First-principles data

monoclinic BiSbBr6 (space group C2, No. 5) by PBE+D3(BJ) -> electron effective mass 0.61 m_e
Au (gold), (111) surface slab, thickness t ≈ 7 Å by GGA-PBE -> electronic density of states near the Fermi level (within about 0.2 eV) 0.277 states/eV per atom
trigonal MgZn2O3 (space group P3m1, No. 156), Y_{Mg} (site 1 of 2), 1-in-6 replacement by r2SCAN meta-GGA -> energy of substitution -0.2 eV
trigonal EuCd2As2(0001) surface (space group P-3m1, No. 164), thickness t = 7.3 Å by GGA-PBE -> γ_surf 0.4 J/m2
rhombohedral TlAlSSe (space group R3m, No. 160) by DFT-LDA -> cell volume per atom 21 A^3/atom
monoclinic NbZr2TiSi4 (space group Pm, No. 6) by GGA-PBE -> mean Nb–neighbor distance (7 nearest neighbors) 2.690 Å
monoclinic ordered Sn0.25Ge0.75(001) surface (space group C2/m, No. 12), H-passivated thin film, t = 21.4 Å by vdW-DF -> theoretical E_gap 0.0 eV
beta-zirconium monosilicide (space group Cmcm, No. 63) by GGA-PBE -> electronic density of states near the Fermi level (within about 0.2 eV) 0.283 states/eV per atom
anti-rutile dititanium nitride by optB86b-vdW (remark: doubtful: it includes the strain energy of another functional's geometry) -> formation enthalpy -1.5 eV/atom; vs measured: formation enthalpy -397.4 kJ/mol (handbook value quoted as experimental)
Pb2SSe (space group R-3m), neutral Se-on-Pb antisite, 28-atom cell, from the pure elements by DFT-LDA (remark: doubtful: it includes the strain energy of another functional's geometry) -> E_form 2.4 eV
BiSb3Te4Se2, neutral Sb vacancy (next to 3 Se and 3 Te) in a sheet, 20-atom cell by HSEsol -> theoretical widest DOS gap near the Fermi level E_F 0.865 eV, theoretical occupied-unoccupied gap 0.000 eV
tetragonal Ga2AlP2As(100) surface (space group I-4m2, No. 119), thickness t = 5.9 Å by HSE06@PBE -> theoretical E_gap 0.9 eV
monoclinic BaSeO3 (barium selenite) (space group P21/m, No. 11), (010)-oriented surface, thickness t = 5.6 Å by GGA-PBEsol -> ionisation energy 6.3 eV
monoclinic In2GaAlN4 (space group Pm, No. 6) by GGA-PBEsol -> mass density 6.111 g/cm3, average nearest-neighbor distance ⟨d_NN⟩ 1.972 Å, unit-cell parameter a 5.409 Å, cell parameter along the b axis 3.314 Å, unit-cell parameter c 5.797 Å, angle β between the conventional lattice vectors a and c 90.06 °
triclinic GaAl4AsSb4 (space group P1, No. 1) by HSE06@PBE -> theoretical smallest direct gap 1.417 eV
monoclinic Mn3As2(010) surface (space group C2/m, No. 12), thickness t = 3.5 Å by r2SCAN meta-GGA -> magnetic moment 2.0 μ_B/atom